Task: estimate the DFT (LDA) result for Ni6GaSn [P-6m2].
Answer: N(E) within ~0.4 eV of EF 0.876 states/eV per atom

Task: estimate the DFT (LDA) result for a neutral Cl-on-P antisite (ClP) in tetragonal Cl1 Ge2 P1 Zr2 [P4mm] (24-atom cell) (remark: doubtful).
Answer: N(E) within ~0.4 eV of EF 0.354 states/eV per atom

Q: What does DFT-PBEsol give for the (010) facet of monoclinic Ag1 Cu1 Se3 Sn1 [Cm] (4.1 Å film)?
A: The electron affinity χ is 4.53 eV.

Q: What does CHGNet 0.3.0 (machine-learned potential) give for the (100) facet of orthorhombic sodium metatantalate [Cmcm] (3.6 Å film)?
A: The E_surf is 0.42 J/m².

Task: estimate the optB88-vdW result for 3C-SiC [F-43m].
Answer: VRH shear modulus G 195.6 GPa, Young's modulus (Voigt–Reuss–Hill average) 448.5 GPa, stiffness matrix element C11 392.9 GPa, stiffness matrix element C12 120.8 GPa, stiffness matrix element C44 249.5 GPa and Poisson's ratio (Hill) 0.147
In experiments on SiC (F-43m), the shear modulus is 192 GPa (zinc blende (3C, beta), quoted earlier experiment), the Young's modulus is 410 GPa (3C, polycrystal), the C11 is 390 GPa (cubic), the C12 is 142 GPa (β, single crystal, 298 K), the C44 is 256 GPa (zinc blende (3C, beta), quoted earlier experiment) and the Poisson's ratio is 0.14 (3C (β)).

Task: estimate the DFT-PBEsol result for the (100) facet of tetragonal Pb5 S2 Se2 Te1 [I4mm] (4.3 Å film).
Answer: E_surf 0.24 J/m²

Q: What does EAM (force field) give for the (101) facet of theta-Al₂Cu [I4/mcm] (9.4 Å film)?
A: The E_surf is 1.22 J/m².

Task: estimate the PBE+D4 result for a two-dimensional (2D) nanosheet of Ga2 Se1 Te1 (remark: doubtful).
Answer: electron affinity χ 3.99 eV